First-principles data

PET-OMat-S (machine-learned potential) gives Sr4GeTe5 in I4/mmm a single-crystal elastic constant C44 of 13.05 GPa, a ν (Hill average) of 0.249, a polycrystalline longitudinal sound velocity of 3.488 km/s, a shear sound speed (polycrystalline) of 2.017 km/s and a ΘD (elastic) of 201.6 K.
PBEsol gives Al2InNAs2 in P3m1 a computed band gap of 0.00 eV.
HSE06 gives LuRhAu2 in P4/mmm a volume of 17.6 A^3/atom.
r²SCAN predicts that InNiRhHg in F-43m has a min. optical phonon freq. at Γ (imag. as negative) of 112.8 cm^-1.
PET-OMAD-S+D3(BJ) (machine-learned potential) predicts that TiSn4S4Se6 in P3m1 has a volume of 21.9 A^3/atom.
PET-OMat-S+D3(BJ) (machine-learned potential) gives Sc2S2BrI in Pmm2 a G_Hill of 19.67 GPa, a Hill Young's modulus EH of 46.90 GPa and a ν (Hill average) of 0.192.
r²SCAN gives V2HfS2Se4 in P3m1 a DOS within ~0.2 eV of EF of 0.394 states/eV per atom, a spin polarisation near the Fermi level of 80.87 % and a maximum site-projected spin moment of 1.349 μ_B.
HSE06 gives Cu4NiCo in P4/mmm a computed band gap of 0.00 eV.
HSE06 gives Zn2RuSc2 in I4/mmm (remark: doubtful: it includes the strain energy of another functional's geometry) a formation energy per atom of -0.52 eV atom⁻¹.
PBEsol+D3 gives Mg2CuInSe4 in I-42m (on the lattice of Mg2CuGaSe4) a computed lowest direct band-gap energy E_dir of 0.845 eV.
r²SCAN predicts that Sn3CaSe4 in Pm-3m has a volume of 27.1 A^3/atom.
HSE06 gives CrCl3 in R-3c (on the lattice of MoCl3) a computed lowest direct band-gap energy E_dir of 2.974 eV and a maximum site-projected spin moment of 2.914 μ_B. In experiments on unstrained CrCl3 (hexagonal), the ordered moment is 2.7 μB (for Cr, neutron diffraction). In experiments on unstrained CrCl3 (monoclinic layered, C2/m), the optical gap is 3.1 eV (optical transmission).
HSE06 gives PbGeTe4 in I422 (+1% (001) biaxial strain) a min. optical phonon freq. at Γ (imag. as negative) of -110.5 cm^-1.
PBEsol predicts that Sr2Sb2O2S3 in C2/m has an electron band mass of 0.36 m₀.
PBEsol predicts that AuK4HCl2 in P2/m has a bulk modulus of 15 GPa.
PBEsol gives ordered In0.5Ga0.5Bi in P3m1 a bulk modulus of 38 GPa.
WC gives SnZn2AuLa in I4mm a formation energy per atom of -0.49 eV atom⁻¹.
MS-PBEl gives BaSe3 in Pc (remark: doubtful: it relaxed to a cell whose proportions differ from the given one's by over 8%) an orientationally averaged effective hole mass (harmonic average) of 0.920 m₀.
LAK gives Ag3SbSe3 in R3c (with the lattice vectors of Ag3SbS3) a computed lowest direct band-gap energy E_dir of 1.330 eV.
GFN1-xTB (tight binding) gives In4NPAs2 in P-4m2 a min. optical phonon freq. at Γ (imag. as negative) of 15.52 cm^-1.
HSE06 predicts that D03 Fe3Si (uniaxial [001] strain of -2.4%, laterally clamped) has a net spin moment of 2.01 μ_B/atom. When unstrained Fe3Si (D0_3, Fm-3m) is measured, the saturation moment per atom is 1.15 μB (polycrystal, 300 K, MPMS magnetometry).
r²SCAN predicts that Ba2MgTeO6 in Fm-3m has a volume of 13.4 A^3/atom.
PET-OMAD-S (machine-learned potential) predicts that TiNb2Ir9 in P-3m1 has a bulk modulus of 294 GPa.
Stillinger-Weber (force field) gives Hg3Cd2S3Se2 in Imm2 (-1.2% (001) biaxial strain) (remark: without LO-TO splitting) a highest Γ-point phonon frequency of 357 cm^-1.